DFT results

We ran DFT (r2SCAN) on Hf 4f in Hf6CO (P-31c) (reference: hafnium, in space group 194) and found that its binding energy from the Fermi level is 14.13 eV, its binding energy shift is -0.07 eV, its initial state part of the shift is -0.22 eV and its screening part of the shift is 0.15 eV.

We ran HSE06 + SOC on n-type conduction in Bi4Ti3O12 (I4/mmm) and found that its highest power factor over relaxation time (with a coefficient of at least 100 microvolt per K, 300 K) is 3.0 ×10¹⁰ W/(m K² s), its highest power factor over relaxation time (with a coefficient of at least 100 microvolt per K, 600 K) is 6.5 ×10¹⁰ W/(m K² s) and its highest power factor over relaxation time (with a coefficient of at least 100 microvolt per K, 900 K) is 23 ×10¹⁰ W/(m K² s).

When RuO(SO4) (C2/c) is calculated with DFT (r2SCAN), the vibrational free energy (50 K) is 93 meV/atom, the vibrational free energy (100 K) is 92 meV/atom, the vibrational free energy (200 K) is 85 meV/atom, the vibrational free energy (298 K) is 72 meV/atom, the vibrational free energy (600 K) is 1 meV/atom and the vibrational free energy (1000 K) is -145 meV/atom.

We ran hybrid DFT (HSE06) on O 1s in MgVO3 (Cmcm) and found that its binding energy from the valence band top is 528.16 eV.

We ran r2SCAN + SOC on n-type conduction in CuTaO3 (C2/m) and found that its Seebeck coefficient at 300 K (doping 1e+18 per cm³) is -736 μV/K, its Seebeck coefficient at 300 K (doping 1e+19 per cm³) is -538 μV/K, its Seebeck coefficient at 300 K (doping 1e+20 per cm³) is -340 μV/K and its Seebeck coefficient at 300 K (doping 1e+21 per cm³) is -141 μV/K.

When In3AlO6 (R-3) is calculated with DFT (r2SCAN), the Frohlich binding (hole) is 351 meV and the Frohlich binding (electron) is 79 meV.

We ran r2SCAN+U on Rb2MnF6 (Fm-3m) and found that its rms displacement along one axis at 298 K (Rb) is 0.150 Å, its rms displacement along one axis at 298 K (Mn) is 0.129 Å and its rms displacement along one axis at 298 K (F) is 0.164 Å.

When La3UO6Cl3 (P63/m) (at 300 K) is calculated with DFT (r2SCAN), the median free path (heat carriers) is 15 nm, the median speed (heat carriers) is 2.2 km/s and the median lifetime (heat carriers) is 6.4 ps.

We ran r2SCAN+U and PBEsol+U on SnV4S8 (F-43m) and found that its strongest infrared line is 271 cm-1, its strongest infrared line's intensity is 426 km/mol, its total infrared intensity is 2758 km/mol and its highest polar longitudinal frequency is 407 cm-1.

When RbAuF4 (I4/mcm) is calculated with DFT (r2SCAN), the electronic permittivity is 2.24, the ionic permittivity is 2.01, the refractive index is 1.50, the birefringence is 0.053, the reflectance below the gap is 0.040 and the electronic polarisability is 7.96 Å³ per formula unit.

When 6H-BaTcO3 (P63/mmc) is calculated with r2SCAN and HSE06, the static dielectric constant is 20.

When Ba4OBr6 (P63mc) is calculated with r2SCAN+rVV10, the highest mode slope is 8.0 cm-1/GPa, the highest mode Gruneisen parameter is 0.77, the least Gruneisen parameter of modes from 50 cm-1 is 0.3 and the bulk modulus is 31 GPa.

We ran r2SCAN+rVV10 and r2SCAN on CHKN2 (P212121) (remark: signs depend on the cell's orientation) and found that its piezoelectric stress coefficient (e14) is -0.08 C/m², its piezoelectric stress coefficient (e25) is -0.11 C/m² and its piezoelectric stress coefficient (e36) is -0.12 C/m².

We ran r2SCAN+U on Sc7V9O24 (P1) and found that its calculated band gap is 1.0 eV.

We ran DFT (r2SCAN) on MgB9N (R-3m) and found that its rms displacement along one axis (B, 0 K) is 5.0 pm, its rms displacement along one axis (B, 300 K) is 5.7 pm, its rms displacement along one axis (N, 0 K) is 4.5 pm, its rms displacement along one axis (N, 300 K) is 5.4 pm, its rms displacement along one axis (Mg, 0 K) is 6.2 pm and its rms displacement along one axis (Mg, 300 K) is 10.4 pm.

When SrEr2S4 (Pnma) (at 300 K) is calculated with DFT (r2SCAN), the frequency below which heat is carried (50%) is 42 cm-1 and the frequency below which heat is carried (90%) is 105 cm-1.

When CaAl2Te4 (P4/nbm) is calculated with r2SCAN+rVV10 (remark: without LO-TO splitting), the highest zone-center phonon is 373 cm-1.

When SnTe3O8 (Ia-3) is calculated with DFT (r2SCAN), the electron Frohlich coupling is 3.97, the electron polaron binding is 175 meV, the electron polaron mass is 2.2 m_e, the hole Frohlich coupling is 12.6 and the mean longitudinal polar phonon is 42 meV.

When CaY2IrO6 (P21/c) is calculated with DFT (r2SCAN) (remark: has imaginary modes; without LO-TO splitting), the highest zone-center phonon is 671 cm-1.

We ran hybrid DFT (HSE06) on Mg3V2O8 (R-3m) and found that its electronic permittivity is 3.36, its refractive index is 1.83, its birefringence is 0.027, its reflectance below the gap is 0.087 and its electronic polarisability is 15.0 Å³ per formula unit.

When In4Te3 (Pnnm) is calculated with r2SCAN+rVV10, the rms displacement at 298 K (In, a) is 0.146 Å, the rms displacement at 298 K (In, b) is 0.145 Å, the rms displacement at 298 K (In, c) is 0.151 Å, the rms displacement at 298 K (Te, a) is 0.132 Å, the rms displacement at 298 K (Te, b) is 0.132 Å and the rms displacement at 298 K (Te, c) is 0.112 Å.

We ran HSE06 + SOC on n-type conduction in Sr3Si2As4 (C2/c) and found that its highest power factor over relaxation time (with a coefficient of at least 100 microvolt per K, 300 K) is 6.4 ×10¹⁰ W/(m K² s).

We ran DFT (r2SCAN) on tetragonal Nb5Ge3 and found that its mean linear thermal expansion (1000 K) is 8.4 ppm/K and its mean linear thermal expansion (1300 K) is 8.4 ppm/K.

We ran DFT (r2SCAN) on Ga2SiS (I-42d) and found that its mean on site force constant (Ga) is 141 N/m, its mean on site force constant (Si) is 206 N/m and its mean on site force constant (S) is 120 N/m.

When Gd3ScO6 (R-3) is calculated with DFT-PBEsol, the highest polar longitudinal frequency is 606 cm-1.

Experimentally, ZnCO3 (R-3c) has a thermal conductivity of 3.31 W/(m K) (polycrystal, 99% dense, 308 K, measured on a machined disk) and a thermal conductivity of 3.47 W/(m K) (polycrystal, 308 K, Birch-type apparatus on machined disks). We ran DFT (r2SCAN) on ZnCO3 (Pnma) (at 300 K) and found that its lattice thermal conductivity (a) is 3.3 W/(m K), its lattice thermal conductivity (b) is 3.1 W/(m K) and its lattice thermal conductivity (c) is 3.2 W/(m K).

We ran DFT (r2SCAN) on La3CrN5 (I4/mcm) and found that its calculated band gap is 0.7 eV.

When n-type conduction in Ca4Al6O13 (I-43m) is calculated with r2SCAN + SOC, the Seebeck coefficient at 900 K (doping 1e+18 per cm³) is -542 μV/K, the Seebeck coefficient at 900 K (doping 1e+19 per cm³) is -345 μV/K and the Seebeck coefficient at 900 K (doping 1e+20 per cm³) is -162 μV/K.

We ran DFT (r2SCAN) on Mo2C (P-31m) and found that its plasma energy is 4.7 eV, its root mean square Fermi speed is 0.41 ×10⁶ m/s, its coupling weighted logarithmic mean phonon energy is 21 meV, its coupling weighted root mean square phonon energy is 32 meV, its lambda times mean square phonon energy is 1100 meV² and its phonon energy below which half of lambda lies is 19 meV.

When NiIn2S4 (Imma) (at 300 K) is calculated with DFT (r2SCAN), the lattice thermal conductivity is 7.3 W/(m K), the isotopically pure lattice thermal conductivity is 7.3 W/(m K), the lattice thermal conductivity in 100 nm grains is 3.2 W/(m K), the lattice thermal diffusivity is 4.0 mm²/s, the isochoric heat capacity is 1.81 MJ/(m³ K) and the heat capacity weighted anharmonic linewidth percent of frequency is 1.8.

When AgMn2InTe4 (I-42m) is calculated with r2SCAN+rVV10, the nearest neighbours (Mn–Te) is 2.71 Å, the nearest neighbours (Ag–Te) is 2.78 Å and the nearest neighbours (In–Te) is 2.80 Å.

When Cs3GdSb2O6 (P-3m1) is calculated with DFT (r2SCAN), the rms displacement along one axis at 298 K (Cs) is 0.120 Å, the rms displacement along one axis at 298 K (Gd) is 0.084 Å, the rms displacement along one axis at 298 K (Sb) is 0.086 Å and the rms displacement along one axis at 298 K (O) is 0.117 Å.